Simulation summary

Calculations on GaAlAsSb in R3m, no. 160 with GW (G0W0 from PBEsol) yield a calculated E_g^dir of 1.108 eV.

Calculations on a 2D sheet of Zr2SnPtSe8 (uniaxial strain ε_xx = -1.6%, x ∥ shortest lattice vector) with LDA yield a calculated E_g^dir of 0.276 eV.

Calculations on a 2D sheet of BiScTe3 with WC yield a calculated E_g^dir of 0.567 eV.

Calculations on MgZn5S6 in Cm, no. 8 (external pressure of 6 GPa) with PBE0@PBE yield a calculated E_g^dir of 4.441 eV.

With PBEsol, we obtain for tetragonal lithium indate (-1.2% (001) biaxial strain) a calculated E_g^dir of 2.554 eV.

With GW (G0W0 from PBE), we obtain for SrZrO3 in P4mm (at 3 GPa) a calculated E_g^dir of 5.316 eV.

Calculations on CuInTe2 in I-42d with PBE+D3 (remark: doubtful: the gap is so narrow that the bands may be crossed or inverted) yield a calculated E_g^dir of 0.119 eV. Experimentally, it has a band gap of 0.95 eV (chalcopyrite, 298 K).

With TASK, we obtain for TiGeO4 in Cmmm, no. 65 a calculated E_g^dir of 2.154 eV.

With optB88-vdW, we obtain for KTlTeCl6 in P42/mmc, no. 131 (external pressure of 4.5 GPa) a calculated E_g^dir of 2.142 eV.

With HSE06@PBE, we obtain for rhombohedral diindium trioxide (-2.4% (0001) biaxial strain) a calculated E_g^dir of 2.768 eV. Measurements on unstrained In2O3 (Ia-3) find an optical gap of 3.7 eV.

Calculations on GaAl2BN4 in Pm, no. 6 (external pressure of 6 GPa) with HSE06@PBE yield a calculated E_g^dir of 4.730 eV.

With GW (G0W0 from PBE), we obtain for InGaN2 in P3m1 (at 4 GPa) a calculated E_g^dir of 0.927 eV. Experimentally, In0.5Ga0.5N (alloy, wurtzite, P63mc) has a band gap of 1.75 eV (film, 295 K, optical absorption).